Calculated properties

Task: estimate the PBE result for the (100) surface plane of MnP-type TeZr [Pnma] (11.1 Å thick).
Answer: surface energy per unit area 1.26 J/m^2

Experimentally, CoTi (Pm-3m) has a bulk modulus of 154 GPa.
Q: What does MEAM (force field) give for CoTi [P4/mmm]?
A: The bulk modulus K is 176 GPa.

Task: estimate the PBEsol result for In₂N₆Sc₃Y [Pmm2] (remark: doubtful).
Answer: hole effective mass (harmonic mean over directions) 0.615 m0

Task: estimate the r2SCAN result for BrCl₃Cs₆O [R3̄c].
Answer: formation enthalpy -1.94 eV/atom